Computed values

With DFT-r2SCAN, we obtain for silicon diselenide [Ibam] a volume of 30.6 Å^3/atom. Experiment gives it a volume of 28.28 Å³/atom (diffraction).
Calculations on the (20-21) face of NiAs-type palladium antimonide with DFT-r2SCAN yield an E_vac − E_F of 4.63 eV.
Calculations on the (110) face of InKS₂ [C2/c] (against: water) with band alignment (HSE06, as a correction to r2SCAN+rVV10) (remark: a learned potential puts a cut that couldn't be used 0.09 J/m² lower) yield an energy difference E_C − E(H⁺/H₂) at pH 7 (HSE06, vacuum scale) of 1.13 eV, a band-edge overpotential for oxygen evolution χ(O₂) at pH 7 (HSE06) of 0.96 eV and a HSE06 limiting driving force for water splitting at pH 7 on the most stable surface of 0.96 eV.
With r2SCAN+U, we obtain for Ta₈CuK₇O₂₄ [P4mm] a magnetic moment per atom of 0.00 μ_B/atom.
With SCAN, we obtain for Ag₂Lu₂Ba₃O₅Te₂ [I4/mmm] a heat of formation of -2.54 eV atom⁻¹.
With DFT-r2SCAN, we obtain for NbPd2Pt [Pmmn] a calculated energy gap of 0.00 eV.
Calculations on the (210) face of MoTi [Pm-3m] with DFT-r2SCAN yield a surface energy σ of 2.28 J m⁻².
With DFT-r2SCAN, we obtain for Zr13N14 [C2/m] a magnetic moment per atom of 0.00 μ_B/atom.
Calculations on the (130) surface of BaCuGa [C2/m] with DFT-r2SCAN (remark: perhaps lowered by a distortion) yield a surface energy σ of 0.60 J m⁻².
With DFT-r2SCAN, we obtain for Y3NiPd [R-3] a largest local moment of 0.04 Bohr magnetons, a magnetisation μ_0M of 0.02 T and a spin polarization ratio at the Fermi energy (absolute value) of 1 %.
With DFT-r2SCAN, we obtain for Ta₂HfB₂C₂ [P6₃/mmc] a heat of formation of -0.87 eV atom⁻¹.
Calculations on AlNaSi₂N₄ [Pc] with DFT-r2SCAN yield a G of 113 GPa and a modulus of elasticity of 283 GPa.